Simulation summary

rhombohedral LaMg<sub>2</sub>NbO<sub>6</sub> (R3) was studied in r2SCAN, where its density ρ equals 5.216 g cm⁻³, its average nearest-neighbor distance ⟨d<sub>NN</sub>⟩ equals 2.020 angstrom, its unit-cell parameter a equals 5.389 angstrom, its lattice parameter c equals 14.29 angstrom and its mean distance between the lanthanum site and the 6 closest atoms equals 2.490 angstrom.

CaIrRh (Imma) was studied in r2SCAN, where its formation enthalpy equals -0.49 eV per atom.

Within PBEsol, La2Rh3Ge (R-3m) (-3% biaxial strain in the (0001) plane) is found to have a density of states within about 0.2 eV of the Fermi energy of 0.572 states/eV per atom, a strain energy per atom of 23.95 meV/atom and a mean in-plane normal stress in the tension-positive convention of -7.195 GPa.

Within r2SCAN, tetragonal Mg<sub>2</sub>Pt<sub>3</sub>Zr (P4/mmm) (on the lattice of Mg2TaPt3) is found to have an average nearest-neighbor distance ⟨d<sub>NN</sub>⟩ of 2.749 angstrom and a mean distance between the zirconium site and the 12 closest atoms of 2.882 angstrom.

PbZn4S2Se3 (R3m) was studied in HISS, where its calculated minimum direct energy gap equals 2.026 eV and its harmonic mean of the directional hole effective masses equals 0.430 m0.

RbKAs2F8 (C2) was studied in r2SCAN, where its low-frequency dielectric constant equals 6.2.

monoclinic Cd<sub>2</sub>Pb<sub>2</sub>S<sub>3</sub>Te (Pm) was studied in PBEsol, where its aggregate shear-wave velocity V<sub>S</sub> equals 1.163 km s⁻¹ and its Debye temperature derived from elastic moduli equals 127.0 K.

Within r2SCAN, monoclinic In<sub>2</sub>NbO<sub>8</sub>Ta (P2) (+0.75% biaxial strain in the (010) plane) is found to have a longest Ta bond length in the first coordination shell of 2.129 angstrom and a lattice strain perpendicular to the (010) planes of -0.772 %.

orthorhombic GeSn<sub>3</sub> (Cmme) was studied in r2SCAN+rVV10, where its density of states within about 0.4 eV of the Fermi energy equals 0.131 states/eV per atom.

Within PBEsol, ilmenite-type zinc metasilicate (-1.5% uniaxial strain along [1-100]) is found to have a strain energy per atom of 2.123 meV/atom and a uniaxial normal stress (compression negative) of -4.965 GPa.

Within PET-OMAD-S (machine-learned potential), tetragonal Cd<sub>3</sub>Pt<sub>4</sub>Zn (I4/mmm) is found to have an elastic constant C<sub>44</sub> of 67.39 GPa, a Poisson's ratio (Hill) of 0.356, a longitudinal wave velocity of the polycrystalline aggregate of 3.914 km s⁻¹, an aggregate shear-wave velocity V<sub>S</sub> of 1.851 km s⁻¹ and a Debye temperature derived from elastic moduli of 246.0 K.

Within PBEsol, tetragonal Ag<sub>2</sub>PbSiTe<sub>4</sub> (I-42m) (remark: doubtful: the gap is so narrow that the bands may be inverted) is found to have a harmonic mean of the directional hole effective masses of 0.324 m0.

Within rVV10, trigonal stannous selenide (SnSe) (P3m1) (+2.4% biaxial strain in the (0001) plane, other dimensions held) (remark: doubtful: it relaxed to a cell whose proportions differ from the given one's by over 8%) is found to have a calculated energy band gap of 0.21 eV. As measured, unstrained SnSe (Pnma) has a band gap of 0.9 eV (approximate).

tetragonal platinous sulfide (-1% uniaxial strain along [100]) was studied in GFN1-xTB (tight binding), where its volume equals 18.6 A^3/atom. When unstrained PtS (P42/mmc) is measured, the volume is 18.36 Å³/atom (diffraction).

cubic Cs<sub>2</sub>O<sub>6</sub>RuSr (Fm-3m) was studied in LDA (remark: doubtful), where its harmonic mean of the directional hole effective masses equals 3.537 m0.

cubic RhTi<sub>3</sub> (Pm-3n) was studied in PBEsol, where its formation enthalpy equals -0.43 eV per atom.